Task: estimate the PBE result for ordered W0.5Mo0.5O3 (space group Pmma) (+2% isotropic strain within the (100) plane).
Answer: lattice parameter a 7.522 Å, b-axis lattice constant 7.689 Å, c lattice constant 4.148 Å, D_calc 5.202 g/cm^3, ⟨dNN⟩ 1.829 Å and shortest center-to-vertex distance in the O coordination polyhedron 1.711 Å

Q: What does PBE give for Ti5HfCN5 (space group P3m1) (remark: doubtful: it includes the strain energy of another functional's geometry)?
A: The formation energy from the elements is -1.6 eV per atom.

Task: estimate the PET-OMAD-S (machine-learned potential) result for SnHg3Se3Te (space group P4mm) (remark: doubtful: it includes the strain energy of another functional's geometry).
Answer: formation energy from the elements -0.2 eV per atom

Q: What does SevenNet-l3i5 (machine-learned potential) give for LaPt5 (space group P6/mmm) (-1.5% biaxial strain in the (0001) plane)?
A: The atomic volume is 19 Å³/atom.
When unstrained LaPt5 (P6/mmm) is measured, the volume is 18.42 Å³/atom (diffraction).